DFT results

Measurements on IrSi (Pnma) at ambient pressure find a volume of 13.99 Å³/atom (diffraction). We ran MACE-MPA-0 (machine-learned potential) on MnP-type IrSi (at 2.5 GPa) and found that its V/N is 14 A^3/atom.

Experiment gives unstrained RuSb2 (Pnnm) a volume of 21.05 Å³/atom (diffraction). We ran SCAN on marcasite-type RuSb2 (space group Pnnm) (+2.4% biaxial strain in the (001) plane) and found that its V/N is 22 A^3/atom.

When ZrReS2Te2 (space group P-6m2) (at 2 GPa) is calculated with r²SCAN+rVV10, the V/N is 22 A^3/atom.

We ran DFT (PBEsol) on ordered Sn0.25Ge0.75Te (space group Cm) and found that its V/N is 27 A^3/atom.

We ran GFN1-xTB (tight binding) on Bi6TeSe5 (space group P3m1) (-0.5% biaxial strain in the (0001) plane) and found that its V/N is 27 A^3/atom.

We ran DFT (PBEsol) on HfTiO4 (space group Pnc2) (+2.4% biaxial strain in the (001) plane) and found that its V/N is 11 A^3/atom.

When NiCu (space group Cmmm) is calculated with DFT (PBEsol), the V/N is 11 A^3/atom.

When SnZnTe2 (space group R-3m) (at 4 GPa) is calculated with MACE-MPA-0 (machine-learned potential), the V/N is 26 A^3/atom.

We ran LAK on Ge2ZrSnO6 (space group R3m) (-1% biaxial strain in the (10-10) plane) and found that its V/N is 14 A^3/atom.

We ran DFT (LDA) on Sn4Ge9Si3 (space group P3m1) and found that its V/N is 24 A^3/atom.

We ran DFT (r2SCAN) on GeTiN2 (space group R-3m) and found that its V/N is 11 A^3/atom.

When WNb (space group Pm-3m) is calculated with PET-MAD-S 1.6 (machine-learned potential), the V/N is 17 A^3/atom.

When CuAu-ordered In0.5Ga0.5Sb is calculated with PET-OMAD-S+D3(BJ) (machine-learned potential), the V/N is 30 A^3/atom.

We ran DFT (PBE) on ordered NbW0.5Mo0.5 (space group Pmm2) (at 4 GPa) and found that its V/N is 17 A^3/atom.

When InBP2 (space group P-4m2) is calculated with LAK, the V/N is 18 A^3/atom.

When HfSi3O8 (space group P3) (at 1.5 GPa) is calculated with MACE-MPA-0 (machine-learned potential), the V/N is 18 A^3/atom.

We ran DFT (PBEsol) on PtNi3Si4 (space group R3) and found that its V/N is 12 A^3/atom.

We ran DFT (PBEsol) on ordered Hf0.5Zr0.5VO4 (space group C222) and found that its V/N is 12 A^3/atom.

We ran DFT (LDA) on Ba2AsTaO6 (space group P4/mmm) and found that its V/N is 14 A^3/atom.

In the lab, unstrained Bi2Al4O9 (Pbam) shows a volume of 11.91 Å³/atom (300 K, diffraction). We ran PET-MAD-S 1.6 (machine-learned potential) on mullite-type Bi2Al4O9 (+1% biaxial strain in the (001) plane) and found that its V/N is 12 A^3/atom.

When InCu7O4 (space group P2/m) (at 4 GPa) is calculated with CHGNet 0.3.0 (machine-learned potential) (remark: doubtful: it relaxed to a cell whose proportions differ from the given one's by over 8%), the V/N is 13 A^3/atom.

We ran PET-OMAD-S (machine-learned potential) on PbSiGe2 (space group P3m1) and found that its V/N is 26 A^3/atom.

When NbWS2Se2 (space group P3m1) (+1% biaxial strain in the (0001) plane) is calculated with PBE+D3(BJ), the V/N is 20 A^3/atom.

We ran PET-OMAD-S (machine-learned potential) on MgAl (space group R-3m) and found that its V/N is 19 A^3/atom.

We ran rev-vdW-DF2 on ordered W0.25Mo0.75Te2 (space group Pmm2) (-1.6% biaxial strain in the (010) plane) and found that its V/N is 25 A^3/atom.

When Nb6AsP5 (space group Cm) (-1% uniaxial strain along [001]) is calculated with PET-MAD-S 1.6 (machine-learned potential), the V/N is 16 A^3/atom.

When unstrained HgTe (F-43m) is measured, the volume is 34.01 Å³/atom (diffraction). When HgTe (space group P3221) (-0.5% biaxial strain in the (0001) plane) is calculated with SevenNet-0 (machine-learned potential), the V/N is 33 A^3/atom.

We ran DFT (r2SCAN) on K4Cd2CS2 (space group P4/mmm) (at 0.5 GPa) and found that its V/N is 26 A^3/atom.

When Hf4CN2 (space group I-4m2) is calculated with DFT (PBE), the V/N is 14 A^3/atom.

In the lab, CuSe (P63/mmc) shows a volume of 19.31 Å³/atom (diffraction). When CuSe (space group F-43m) is calculated with DFT (PBEsol), the V/N is 20 A^3/atom.

We ran PET-OMat-S+D3(BJ) (machine-learned potential) on ordered WSe1.75Te0.25 (space group Pm) (-1.6% biaxial strain in the (001) plane) and found that its V/N is 20 A^3/atom.

We ran WC on NiAs-type AlP (space group P63/mmc) and found that its V/N is 16 A^3/atom.